Calculated properties

PBEsol gives La8N4S3Se3 (space group Pm) (-0.75% biaxial strain in the (001) plane) a cell length a of 6.999 Å, a cell length b of 4.014 Å, a lattice constant c of 15.48 Å, a crystal density of 5.729 g/cm³, an average nearest-neighbor distance of 2.562 Å and a minimum first-shell coordination distance d_min of N of 2.330 Å. PBE gives CuAgS2 (space group P2_1/c) ((001) plane strained biaxially by +1.5%) a cell length a of 5.682 Å, a cell length b of 4.805 Å, a lattice constant c of 6.007 Å, a crystal density of 4.893 g/cm³, an average nearest-neighbor distance of 2.321 Å and a minimum first-shell coordination distance d_min of S of 2.275 Å. r2SCAN gives HgCdSTe (space group Pmm2) ((001) plane strained biaxially by -1%) a cell length a of 4.385 Å, a cell length b of 4.390 Å, a lattice constant c of 6.275 Å, a crystal density of 6.497 g/cm³, an average nearest-neighbor distance of 2.644 Å and a minimum first-shell coordination distance d_min of Cd of 2.578 Å. PBE predicts that RuCuBaAs2 (space group I-4m2) (+2% strain applied along the [001] axis) has a cell length a of 4.100 Å, a lattice constant c of 12.92 Å, a crystal density of 6.907 g/cm³, an average nearest-neighbor distance of 2.654 Å, a minimum first-shell coordination distance d_min of Ba of 3.458 Å and a longest center-to-vertex distance in the Ba coordination polyhedron of 4.577 Å. r2SCAN gives Pb4S2SeTe (space group Pmmm) a cell length a of 4.367 Å, a cell length b of 6.199 Å, a lattice constant c of 8.737 Å, a crystal density of 7.720 g/cm³ and an average nearest-neighbor distance of 3.057 Å. PBE gives Al2Ga2P3As (space group Cm) (+1% strain applied along the [001] axis) a cell length a of 14.61 Å, a cell length b of 3.913 Å, a lattice constant c of 6.863 Å, a crystal density of 3.465 g/cm³, an average nearest-neighbor distance of 2.399 Å and a minimum first-shell coordination distance d_min of Ga of 2.400 Å. rev-vdW-DF2 predicts that PtPdSe4 (space group P21/c) (+1% uniaxial strain along [010]) has a cell length a of 5.918 Å, a cell length b of 7.869 Å, a lattice constant c of 5.777 Å, a crystal density of 7.622 g/cm³, an average nearest-neighbor distance of 2.448 Å and a minimum first-shell coordination distance d_min of Se of 2.439 Å. PBE predicts that NiPtGeSi (space group P2_1/m) (+3% strain applied along the [100] axis) has a cell length a of 5.538 Å, a cell length b of 3.523 Å, a lattice constant c of 6.052 Å, a crystal density of 9.973 g/cm³, an average nearest-neighbor distance of 2.393 Å and a minimum first-shell coordination distance d_min of Ge of 2.388 Å. PBEsol predicts that Sn3Ge3N8 (space group R-3m) (+1.5% biaxial strain in the (0001) plane) has a cell length a of 6.189 Å, a lattice constant c of 15.02 Å, a crystal density of 6.859 g/cm³, an average nearest-neighbor distance of 2.055 Å, a minimum first-shell coordination distance d_min of Ge of 2.034 Å and a longest center-to-vertex distance in the Ge coordination polyhedron of 2.079 Å. PBEsol predicts that CuPt-ordered In2SbAs (space group R3m) has a cell length a of 4.460 Å, a lattice constant c of 21.88 Å, a crystal density of 5.633 g/cm³, an average nearest-neighbor distance of 2.686 Å, a minimum first-shell coordination distance d_min of Sb of 2.775 Å and a longest center-to-vertex distance in the Sb coordination polyhedron of 2.823 Å. PBE gives Ni9ErGe4 (space group I4/mcm) a cell length a of 7.901 Å and a lattice constant c of 11.73 Å. r2SCAN predicts that CuAu-I ordered GaInAs2 (space group P-4m2) (at 1.5 GPa) has a cell length a of 4.123 Å, a lattice constant c of 5.880 Å, a crystal density of 5.556 g/cm³ and an average nearest-neighbor distance of 2.499 Å. PBE predicts that Co2PtPdSi2 (space group P-4m2) has a cell length a of 3.903 Å, a lattice constant c of 5.459 Å, a crystal density of 9.493 g/cm³, an average nearest-neighbor distance of 2.352 Å, a minimum first-shell coordination distance d_min of Pd of 2.489 Å and a longest center-to-vertex distance in the Pd coordination polyhedron of 2.760 Å. PBEsol gives γ-Ca2SiO4 a cell length a of 11.20 Å, a cell length b of 6.727 Å, a lattice constant c of 5.071 Å, a crystal density of 2.995 g/cm³, an average nearest-neighbor distance of 1.833 Å and a min. NN distance for Ca of 2.281 Å. Measurements on it find a = 11.224, b = 6.778, c = 5.081 Å (diffraction, on the paper's own axes) and a density of 2.96 g/cm³ (γ, powder, X-ray diffraction). PBEsol gives WMoO6 (space group P4/mmm) a cell length a of 3.800 Å, a lattice constant c of 7.599 Å, a crystal density of 5.689 g/cm³ and an average nearest-neighbor distance of 1.898 Å. r²SCAN+D3(BJ) predicts that FeOCl-type ZrNBr ((001) plane strained biaxially by +0.8%) has a cell length a of 3.639 Å, a cell length b of 4.137 Å, a lattice constant c of 8.640 Å, a crystal density of 4.726 g/cm³, an average nearest-neighbor distance of 2.355 Å and a minimum first-shell coordination distance d_min of Zr of 2.152 Å. Experiment gives ZrNBr (Pmmn) a = 3.581, b = 4.116, c = 8.701 Å (diffraction, on the paper's own axes).